Calculated properties

rhombohedral Au6SrF8 (R-3) | B3LYP | calculated smallest direct gap: 1.231 eV
NaCl-type BaO | HSE06 | calculated smallest direct gap: 3.356 eV [expt.: smallest direct gap = 3.98 eV (NaCl type, single crystal, 2 K, direct gap at X point)]
monoclinic Cd2MgSeSTe (Cm), +1% biaxial strain in the (001) plane | RS-DDH | calculated smallest direct gap: 2.167 eV
Cs2AgRhCl6 (P-3m1), +1% biaxial strain in the (10-10) plane | DD-RSH-CAM+SOC | calculated smallest direct gap: 5.284 eV
orthorhombic AlAuS2 (Pccm) | mTASK | calculated smallest direct gap: 2.895 eV
orthorhombic SiH3I (Pmn2_1), at 1.5 GPa | HSE06+D3 | calculated smallest direct gap: 4.101 eV
rhombohedral ordered In0.4Al0.6As0.8Sb0.2 (R3m) | HSE06 | calculated smallest direct gap: 1.064 eV
beta-SbO2 (C2/c) | HSE06 | calculated smallest direct gap: 3.512 eV [expt.: SbO2 (Pna21): band gap = 3.26 eV (powder, UV-vis absorption at room temperature)]
rhombohedral ordered GaP0.4As0.2Sb0.4 (R3m) | r2SCANh | calculated smallest direct gap: 0.410 eV
AlSb (F-43m) | PBEsol+D3 | calculated smallest direct gap: 1.599 eV [expt.: smallest direct gap = 2.22 eV (zincblende, 298 K, electroreflectance)]
tetragonal Sr2GeO4 (I4/mmm), +2% biaxial strain in the (001) plane, other dimensions held | HSE06 | calculated smallest direct gap: 4.685 eV
tetragonal AlPS4 (I-4), +1.5% biaxial strain in the (001) plane | rSCAN | calculated smallest direct gap: 2.992 eV
cubic Li2CsSb (Fm-3m) | PBEsol | calculated smallest direct gap: 1.093 eV
AlSbO4 (Cmmm), on the lattice of AlAsO4 | r²SCAN | calculated smallest direct gap: 4.275 eV
monoclinic TaLuO4 (P2/c), +1.6% uniaxial strain along [010] | DD-RSH-CAM | calculated smallest direct gap: 7.439 eV
orthorhombic ZrO2 (Pbca) | HSE06 | calculated smallest direct gap: 5.466 eV [expt.: ZrO2 (monoclinic, P21/c): smallest direct gap = 5.3 eV (electron energy loss spectroscopy)]
monoclinic ordered CaAl0.5Ga0.5TaO5 (C2) | r²SCAN | calculated smallest direct gap: 4.402 eV
tetragonal ordered In0.75Ga0.25P (P-4m2) | HSE06 | calculated smallest direct gap: 1.527 eV [expt.: In0.75Ga0.25P (P63mc): band gap = 1.6 eV (nanostructure, 10 K, photoluminescence assigned to band-to-band emission)]
LiGeNO (Pmmn) | RS-DDH | calculated smallest direct gap: 3.814 eV
monoclinic HgCd2Se3 (Cc), -0.75% biaxial strain in the (001) plane | HSEsol | calculated smallest direct gap: 0.867 eV | energy relative to the unstrained structure: 0.906 meV per atom | mean biaxial stress (tension positive): -0.696 GPa
tetragonal K2RbAgOI2 (I4mm) | HSE06 | calculated smallest direct gap: 3.098 eV
gurimite (V2Ba3O8), at 8 GPa | vdW-DF3-opt1 | calculated smallest direct gap: 4.021 eV [expt.: V2Ba3O8 (R-3m) at ambient pressure: optical gap = 3.57 eV (powder, diffuse reflectance edge)]
monoclinic ordered In0.75Al0.25P0.75As0.25 (Cm) | LDA | calculated smallest direct gap: 0.634 eV
rhombohedral MoS2 | rVV10 | calculated smallest direct gap: 1.607 eV